Calculated properties

formula  space group  functional  r2SCAN band gap with spin-orbit coupling [eV]  measured
CdBa$_{2}$TeO$_{6}$  #148  r2SCAN+SOC  1.93  CdBa2TeO6 (I4/m): band gap 3.3 eV (powder, diffuse reflectance)
SbF$_{3}$  #148  r2SCAN+SOC  5.08  SbF3 (Ama2): optical gap 4.3 eV (UV-vis-NIR absorption edge)